| formula | space group | case | method | computed Eg [eV] | observed |
|---|---|---|---|---|---|
| PbZnSe2 | C2/m | - | HSE | 0.73 | - |
| La2MoO6 | I-42m | - | r²SCANh | 4.71 | band gap 3.65 eV (powder, absorption edge from reflection spectrum) |
| InO | P41212 | - | HSE | 3.51 | - |
| C2N2Te3 | Pnma | pressure: 1 GPa | DD-RSH-CAM | 2.73 | - |
| CsCuBr3 | I4/mmm | ε_[001] = +2.4%, uniaxial | vdW-DF-C09 | 0.34 | unstrained CsCuBr3 (orthorhombic, face-sharing octahedral dimers, C2221): band gap 1.8 eV (powder, 300 K, diffuse reflectance UV-Vis) |
| HfTiS3Se | Cm | - | evGW@r²SCAN | 1.44 | - |
| VAl4 | I4/m | - | r²SCAN | 0.00 | - |
| Zr2CoAs2 | P63/mmc | - | LDA | 0.00 | - |
| Hf2Ta3Si4 | P21/c | - | LDA | 0.00 | - |
| GeBi2Sb2Se7 | P-3m1 | - | HSE | 0.59 | - |
| Bi2HfN2S2 | I4/mmm | - | HSE | 0.15 | - |
| BiMoN3 | Ama2 | ε_[100] = -1%, uniaxial | SCAN | 0.80 | - |